Calculated properties

Formula  Space group  System  Theory  Remark  Result  measured
SnTiS4  Imma, #74  (110) facet, film 7.5 angstroms in thickness  PBEsol  -  CBM depth below vacuum 5.51 eV  -
BaAl4  I4/mmm  neutral Al interstitial, 25-atom cell, Ba-rich  PBE  doubtful: it includes the strain energy of another functional's geometry  formation enthalpy 3.32 eV  -
SnCu2Mg2Sb  Pmn21, #31  (100) facet, film 6.5 angstroms in thickness  r2SCAN  -  specific surface energy 0.98 J m-2  -
fcc cobalt metal  -  substitutional nickel (Ni_Co), doped with 12.5% nickel  r2SCAN  -  D(E) averaged from about 0.4 eV below to about 0.4 eV above E_F 0.840 states/eV per atom; spin polarisation of the electronic states near the Fermi level -72.13 %; M_tot per cell 13.44 μ_B; maximum local spin moment 1.944 μ_B  -
ZnHg4S5  R3m, #160  (11-20) facet, film 4.2 angstroms in thickness  PBE  -  theoretical band gap 1.41 eV  -
6R-tantalum disulphide  -  2D sheet, layer count 2  PBE+D3(BJ)  -  D(E) averaged from about 0.2 eV below to about 0.2 eV above E_F 0.589 states/eV per atom  -
L10 NiFe  P4/mmm  (110) surface, 7.1 Å film  PBE  -  net spin moment 1.74 Bohr magnetons per atom  -
corundum-type In2O3  R-3c  -  PBEsol  -  formation enthalpy -1.66 eV per atom  formation enthalpy = -925.92 kJ/mol (α, 298 K)
zinc-blende gallium mononitride  -  -  GFN1-xTB (tight binding)  -  Voigt–Reuss–Hill shear modulus 54.44 GPa; modulus of elasticity (Hill average) 137.7 GPa; second-order elastic constant C11 147.7 GPa; second-order elastic constant C12 72.44 GPa; second-order elastic constant C44 69.76 GPa; isotropic Poisson ratio (VRH) 0.265  C11 = 285 GPa (4.7 K, picosecond acoustics); GaN (F-43m): Young's modulus = 293 GPa (film, Berkovich nanoindentation), C12 = 149 GPa (film, 515 nm, 295 K, surface Brillouin scattering), C44 = 157.7 GPa (film, 515 nm, 295 K, surface Brillouin scattering); GaN (P63mc): shear modulus = 118 GPa, Poisson's ratio = 0.255 (isotropic average of measured elastic constants)
InBi2SbS2Te4  Pm, #6  -  HSE06@PBE  -  theoretical lowest direct bandgap 0.847 eV  -
Ga2Al3InN6  Pm, #6  -  PET-MAD-S 1.6 (machine-learned potential)  -  formation enthalpy -1.02 eV per atom  -
AsPS3  P21/c, #14  2D sheet, 1 ML  r²SCAN+D4  -  theoretical lowest direct bandgap 2.622 eV  -
ZnMgO2  R3m, #160  (11-20) facet, film 6.5 angstroms in thickness  r²SCAN+rVV10  -  theoretical lowest direct bandgap 2.348 eV  ZnMgO2 (alloy, P63mc): band gap = 4.5 eV (film)
RhRu  R-3m, #166  (11-20) facet, film 5.3 angstroms in thickness  PBE  -  D(E) averaged from about 0.2 eV below to about 0.2 eV above E_F 1.683 states/eV per atom  -
Mg6SbAs3  Cm  neutral O interstitial, 30-atom cell  PBE  -  theoretical largest eigenvalue gap in the neighborhood of the Fermi level 0.587 eV; theoretical E_gap (HOMO-LUMO) 0.587 eV  -
K3Au3Sb2  R-3m  neutral K vacancy (14-fold site), 32-atom cell  PBEsol  -  avg. 1NN radial relaxation around the defect (+ outward, − inward) -0.060 Å; largest atomic shift in the host crystal 0.511 Å  -
TiTaAlC  P63mc  neutral Ta-on-Ti antisite, 32-atom cell  PBE  -  avg. 1NN radial relaxation around the defect (+ outward, − inward) 0.014 Å; largest atomic shift in the host crystal 0.022 Å  -
CdZnMgO3  Cm, #8  -  PBE  -  effective mass of electrons 0.18 m0  -
BiSrSbO6  P312, #149  -  PBEsol+D3(BJ)  -  B_0 88 GPa  -
Sn2SeSTe2  -  2D sheet  RPBE+D3  -  D(E) averaged from about 0.4 eV below to about 0.4 eV above E_F 0.252 states/eV per atom  -
gallium bismide  P4/nmm, #129  (001) facet, film 4.7 angstroms in thickness  LDA  -  electron work function 4.95 eV  -
BiSbSeTe2  P2/m, #10  2D sheet, 1 ML  PBE+D3(BJ)  -  CBM depth below vacuum 4.36 eV  -
WTaS3Se  P3m1, #156  -  rev-vdW-DF2  -  D(E) averaged from about 0.4 eV below to about 0.4 eV above E_F 0.358 states/eV per atom  -
InGa2AlSe6  R3  neutral Ga interstitial, 30-atom cell, from the pure elements  PBEsol  -  formation enthalpy -0.23 eV  -
La3SiI5  P-1  (100) surface, 7.8 Å film  r2SCAN  -  theoretical band gap 0.00 eV  -
Na2SeO  P4/mmm  neutral Se vacancy, 32-atom cell, from the pure elements  PBE  -  formation enthalpy 0.13 eV  -
Sn3S2Se4  C2/m, #12  -  LDA  -  theoretical band gap 0.72 eV  -
Al2PtRh  P4/mmm, #123  neutral vacancy on the platinum sublattice (V_Pt), referenced to the elemental phases, 32 atoms per supercell, biaxial ε_∥ = -2.25% in (001)  PBE  doubtful: it includes the strain energy of another functional's geometry  formation enthalpy 0.78 eV  -
cupric telluride  Fm-3m, #225  (110) facet, film 3.8 angstroms in thickness  PBEsol  -  theoretical band gap 0.00 eV  -
AuRbO2  Cmcm, #63  (100) facet, film 7.1 angstroms in thickness  HSE06@PBE  -  theoretical band gap 2.64 eV  -
TiNi  P21/m, #11  (010) facet, film 8.0 angstroms in thickness  PBEsol  -  electron work function 4.33 eV  -
Ta3Ga2  P4/mbm, #127  -  WC  -  theoretical band gap 0.00 eV  -